Calculated properties

formula  space group  case  theory  remark  calculated direct band gap [eV]  experiment
Ge2CO2  I-4m2  sheet, 2 layers  PBE0@PBE  -  3.730  -
ordered Cd$_{0.5}$Hg$_{0.5}$S$_{0.5}$Se$_{0.5}$(11$\bar{2}$0) surface  R3m, #160  thickness t = 8.5 Å  HSE03  -  1.694  -
fluorite CdF$_{2}$(111) surface  Fm$\bar{3}$m, #225  thickness t = 15.9 Å  GGA-PBEsol  -  3.160  bulk CdF2 (Fm-3m): smallest direct gap 8.7 eV
Ga4AlAs5  Imm2  (100) surface, 8.1 Å film  HSE06@PBE  doubtful: the k-points may have missed a band edge, or a crossing of bands  1.635  Al0.2Ga0.8As (alloy, F-43m): band gap 1.7 eV (film, host layers of quantum well solar cell)
antifluorite Na$_{2}$Se(110) surface  -  thickness t = 9.7 Å  HSE06@PBE  -  2.959  -
InSbSeTe$_{2}$  R3m, #160  2D sheet, 1L  HSE  -  1.268  -
4H-GaSe  -  2D sheet, 1L  HSE06@PBE  -  2.937  GaSe (P63mc): band gap 2.3 eV (film, 3 layers, 77 K, scanning tunnelling spectroscopy)
ordered Ga$_{0.5}$Al$_{0.5}$As  Pmn2$_{1}$, #31  -  LDA  -  1.008  -
GaSc$_{2}$N$_{3}$(010) surface  Immm, #71  thickness t = 6.8 Å  GGA-PBEsol  -  1.047  -
MoHfO$_{5}$(010) surface  Cm, #8  thickness t = 3.8 Å  GGA-PBEsol  doubtful: the cells may differ in a second way, such as a distortion that only some of them made, so their differences needn't come from the stated change  2.782  -
ordered W$_{0.5}$Mo$_{0.5}$S$_{2}$  Cm, #8  2D sheet, 1L  HSE06@PBE  -  2.372  bulk W0.5Mo0.5S2 (alloy, P63/mmc): smallest direct gap 1.86 eV (300 K, A exciton transition energy, exciton binding not added)
Zn$_{3}$CaO$_{4}$(010) surface  Amm2, #38  thickness t = 11.8 Å  r²SCAN  doubtful: the cells may differ in a second way, such as a distortion that only some of them made, so their differences needn't come from the stated change  1.841  -